DFT results

Crystal; Symmetry; System; Theory; Calculated direct gap Eg,dir [eV]; measured
Al4As3Sb; R3m; -; DFT-PBE; 0.606; -
Ga4AlAs5; I-4, tetragonal; -; hybrid DFT (HSE06); 1.589; Al0.2Ga0.8As (alloy, F-43m): band gap 1.76 eV (film, low temperature, -400 mV bias, photocurrent onset)
ZrGe3O8; C222; +1% biaxial strain in the (001) plane; HSE06@PBE; 3.851; -
CdZnSSe; P3m1; -; GW (G₀W₀@PBE); 1.381; Cd0.5Zn0.5S0.5Se0.5 (wurtzite, P63mc): band gap 2.45 eV (film, 300 K, optical transmission)
SrZrO3; P4mm; -; GW (G₀W₀@PBEsol); 5.490; -
ScAlO3 (scandium aluminate); R3c, rhombohedral; -; hybrid DFT (HSE06); 6.831; -
SrCdAsF; P4/nmm; -; HSE06@PBE; 1.726; -
In3AlN4; Pm, monoclinic; +1.5% (100) biaxial strain, out-of-plane dimension fixed; DFT (r2SCAN); 0.683; -